DFT results

Formula, Symmetry, Theory, Result, observed
NiAg2Cu4, R3m, MACE-MPA-0 (machine-learned potential), single-crystal elastic constant C44 31.31 GPa; Poisson's ratio from the Hill-averaged bulk and shear moduli 0.349; isotropic aggregate VP 4.333 km/s; shear sound speed (polycrystalline) 2.084 km/s; Debye temperature from elastic constants 291.0 K, -
rutile-type SiO2, -, MACE-MPA-0 (machine-learned potential), single-crystal elastic constant C44 226.6 GPa; Poisson's ratio from the Hill-averaged bulk and shear moduli 0.210; isotropic aggregate VP 11.60 km/s; shear sound speed (polycrystalline) 7.029 km/s; Debye temperature from elastic constants 1151 K, "C44 252 GPa (stishovite (rutile structure), 298 K), Poisson's ratio 0.204 (ultrasonic sound velocities), longitudinal speed of sound 11.9 km/s (stishovite), transverse speed of sound 7.174 km/s (polycrystal, ultrasonic), Debye temperature 1152 K (stishovite, 298 K)"
Mg2STe, I-42d, HSE06, single-crystal elastic constant C44 25.15 GPa; Poisson's ratio from the Hill-averaged bulk and shear moduli 0.344; isotropic aggregate VP 4.760 km/s; shear sound speed (polycrystalline) 2.324 km/s; Debye temperature from elastic constants 257.3 K, -
β-Sn3N4, P63/m, MACE-MPA-0 (machine-learned potential), single-crystal elastic constant C44 27.84 GPa; highest zone-center phonon frequency of the computed cell 704.6 cm^-1; Poisson's ratio from the Hill-averaged bulk and shear moduli 0.370; Vickers hardness HV from an empirical formula 5.520 GPa; isotropic aggregate VP 5.562 km/s; shear sound speed (polycrystalline) 2.526 km/s, "Sn3N4 (γ, spinel, Fd-3m): Vickers hardness 11 GPa"
Ti4InSbN2, P-6m2, MACE-MPA-0 (machine-learned potential), single-crystal elastic constant C44 77.06 GPa; Poisson's ratio from the Hill-averaged bulk and shear moduli 0.277; isotropic aggregate VP 6.314 km/s; shear sound speed (polycrystalline) 3.507 km/s; Debye temperature from elastic constants 476.8 K, -
Ga8Te3Se5, P3m1, MACE-MPA-0+D3(BJ) (machine-learned potential), single-crystal elastic constant C44 13.49 GPa; Poisson's ratio from the Hill-averaged bulk and shear moduli 0.257, -
InGaSb2, I-42d, PET-MAD-S 1.6+D3(BJ) (machine-learned potential), single-crystal elastic constant C44 32.95 GPa; Poisson's ratio from the Hill-averaged bulk and shear moduli 0.275; Vickers hardness HV from an empirical formula 3.725 GPa; isotropic aggregate VP 3.739 km/s; shear sound speed (polycrystalline) 2.083 km/s; Debye temperature from elastic constants 219.2 K, -
Hf2Zr2NbN5, I4mm, MACE-MPA-0 (machine-learned potential), single-crystal elastic constant C44 86.17 GPa; Poisson's ratio from the Hill-averaged bulk and shear moduli 0.312; isotropic aggregate VP 6.579 km/s; shear sound speed (polycrystalline) 3.438 km/s; Debye temperature from elastic constants 503.2 K, -